MACE-MPA-0 (machine-learned potential) predicts that Hf2RuNi [P4/mmm] has an elastic constant C44 of 46.01 GPa.
HSE06@PBE predicts that the wurtzite zinc monoxide (10-10) surface [P63mc] (film thickness 8.4 Å) has an electron affinity of 4.66 eV. Experimentally, the (10-10) surface of ZnO (P63mc) has an electron affinity of 4.6 eV ((10-10) face).
PBE0@PBE gives the Li3Zn2SbO6 (010) surface [C2/m] (film thickness 9.2 Å) a calculated smallest direct gap of 4.851 eV.
r2SCAN gives a neutral copper monovacancy (site 2 of 3) in PtCu3Al6 [P3m1] (30 atoms per supercell) a mean outward shift of the defect site's first shell of neighbours of -0.044 Å and a largest shift of a host atom of 0.110 Å.
PBEsol gives the (001) facet of monteponite (cadmium monoxide) (film thickness 4.7 Å) a surface energy of 0.68 J/m². Experiment gives CdO (Fm-3m) a mean surface energy of 0.5 J/m² (rough surface enthalpy from heat of dissolution of powder, heat of solution calorimetry).
r2SCAN predicts that the V2TaMoC4 (010) surface [C2/m] (film thickness 7.5 Å) has a surface energy of 3.14 J/m².
HSE06 predicts that the Ru2GeSi (100) surface [P21] (film thickness 14.3 Å) has a work function of 4.83 eV.
PBE gives N substituting for O (next to 2 Hf) in GeHf2O6 [C222] (4.17% N) a net spin moment of the cell of 1.004 μB.
MACE-MPA-0 (machine-learned potential) gives SnSi3GeC5 [C2221] an energy of formation of 0.10 eV per atom.
PBEsol gives indium replacing zinc in zinc blende ZnS [F-43m] (substituted fraction x = 1/16) a net spin moment of the cell of 0.923 μB and a largest spin moment on one atom of 0.226 μB.
PBEsol gives nickel [Fm-3m] an elastic constant C44 of 150.7 GPa, a largest spin moment on one atom of 0.674 μB, a Poisson's ratio (Hill average) of 0.293, a longitudinal speed of sound in a polycrystal of 6.341 km/s, a transverse speed of sound in a polycrystal of 3.429 km/s and an elastic Debye temperature of 522.3 K. In experiments on it, the C44 is 124.2 GPa (single crystal, 298 K), the ordered moment is 0.6 μB (fcc, for Ni, 0 K, neutron diffraction), the Poisson's ratio is 0.3 (fcc, 298 K), the longitudinal speed of sound is 5.6 km/s (approximate), the transverse speed of sound is 3 km/s (isotropic) and the Debye temperature is 375 K (coarse-grained).
PBEsol gives the Cr3S4-type tricobalt tetraselenide (001) surface (film thickness 15.8 Å) a surface energy of 1.28 J/m².
PBEsol predicts that InGaZnO4 [Imma] has a lattice constant a of 6.036 Å, a lattice constant b of 6.177 Å and a lattice constant c of 8.641 Å.
PBEsol gives Ga2AlNP2 [Imm2] a bulk modulus of 107 GPa.
r2SCAN gives arsenic replacing germanium (next to 2 Ge and 2 Si) in SiGe [I-4m2] (16.7% As-doped) a lattice constant a of 3.923 Å, a lattice constant c of 16.69 Å, a mean distance from the doped site to its 4 nearest neighbours of 2.469 Å and a change in volume per atom of 0.246 %.
PBEsol predicts that the (110) surface of Nb2Mo3 [I4/mmm] (4.5 Å film) has a density of states within about 0.2 eV of the Fermi level of 1.217 states/eV per atom.